Simulation summary

aluminium arsenide (AlAs), at the r2SCAN geometry; CAM-B3LYP; calculated band gap 4.82 eV [observed: band gap = 2.16 eV (approximate)]
cobalt triphosphide skutterudite, at the r2SCAN geometry; HSE06; calculated band gap 0.20 eV [observed: optical gap = 0.45 eV (at an unstated temperature)]
Cs3Sb2I9 in P-3m1; r2SCAN; calculated band gap 1.64 eV [observed: band gap = 2.04 eV (2D layered, approximate)]
lithium gallium diselenide (LiGaSe2) in Pna2_1; PBEsol; calculated band gap 2.13 eV [observed: band gap = 3.3 eV (powder, diffuse reflectance)]
spinel cadmium iron oxide in Fd-3m, r2SCAN+U relaxed structure; HSE06; calculated band gap 3.39 eV [observed: band gap = 2.3 eV (n-type)]
gray arsenic; PBEsol; calculated band gap 0.00 eV [observed: As (grey amorphous): band gap = 1.2 eV (300 K)]
hexagonal copper(II) sulphide; HSE06; calculated band gap 0.00 eV
Tl4Nb2S11 in P-1; HSE06; calculated band gap 2.07 eV
zinc-blende InSb in F-43m; PBE0; calculated band gap 0.85 eV [observed: band gap = 0.18 eV (cubic, 300 K)]
Cs2HgSn3Se8 in P2_12_12_1, geometry: r2SCAN-rVV10; r²SCANh; calculated band gap 1.94 eV [observed: band gap = 1.96 eV (orthorhombic)]
tetragonal thallium monosulfide in I4/mcm, geometry: r2SCAN-rVV10; r²SCAN0; calculated band gap 1.87 eV [observed: band gap = 0.9 eV]
ferruccite (NaBF4) in Cmcm; AM05; calculated band gap 7.93 eV
titanium trisulphide (TiS3) in P2_1/m; r²SCAN-L; calculated band gap 0.46 eV [observed: band gap = 1.3 eV]
lithium copper vanadate (LiCuVO4) in Imma; r²SCANh; calculated band gap 2.52 eV [observed: optical gap = 2.15 eV (single crystal, along b, ellipsometry on cooling)]
calcite-type nickelous carbonate; vdW-DF3-opt2; calculated band gap 1.53 eV
Eu2ZnGe2OS6 in P-42_1m, at the r2SCAN geometry; HSE06; calculated band gap 1.86 eV [observed: band gap = 2.35 eV (powder, diffuse reflectance)]
Mn2Al3Si3O11(OH)3 in P2_1/m; HSE06+D3 (remark: D3 may have made this false); calculated band gap 5.21 eV
TlAgTe2 in I-4m2; PBE0; calculated band gap 0.00 eV [observed: TlAgTe2 (phase not stated): band gap = 0.6 eV]
CsCdInTe3 in C2/c, geometry: r2SCAN-rVV10; LC-ωPBE; calculated band gap 6.52 eV [observed: band gap = 1.78 eV (monoclinic)]
Rb4Ge(P2Se6)2 in Pca2_1, geometry: r2SCAN-rVV10; B3LYP (remark: it relaxed far from the starting structure); calculated band gap 2.55 eV [observed: Rb4Ge(P2Se6)2 (orthorhombic): band gap = 2.0 eV]
GaNb4S8 in F-43m; rev-vdW-DF2; calculated band gap 0.00 eV [observed: band gap = 0.13 eV (cubic lacunar spinel, single crystal, 300 K, infrared reflectivity)]
CsCdAuS2 in Cmme, geometry: r2SCAN-rVV10; LC-ωPBE; calculated band gap 7.45 eV [observed: CsCdAuS2 (orthorhombic): band gap = 3.06 eV]
chromium(III) oxide chloride (CrOCl) in Pmmn, r2SCAN+U+rVV10 relaxed structure; B3LYP; calculated band gap 3.49 eV [observed: band gap = 2.8 eV (bulk)]
magnesium aluminium oxide spinel; HSE06+D3; calculated band gap 7.45 eV